Simulation summary

Crystal	Symmetry	Case	Theory	Volume [Å³ per atom]	measured
ordered GaP0.25As0.75	P3m1	-	GGA-PBEsol	22	-
ordered Hf0.5Ti0.5C	R-3m	(0001) plane strained biaxially by -0.75%	r²SCAN	11	-
Nb2Se5	I4/mmm	2 GPa	GGA-PBEsol	37	-
wurtzite AlAs	P63mc	-	GGA-PBEsol	23	AlAs (F-43m): volume = 22.67 Å³/atom (diffraction)
ScB12	Fm-3m	-	RPBE	8	volume = 7.80 Å³/atom (diffraction)
CoPdNi2	C2/m	-	EAM (force field)	12	-
tetragonal cesium superoxide	-	2 GPa	PET-OMAD-S (machine-learned potential)	21	CsO2 (I4/mmm) at ambient pressure: volume = 24.55 Å³/atom (diffraction)
ScFePd	Imma	-	GGA-PBE	16	-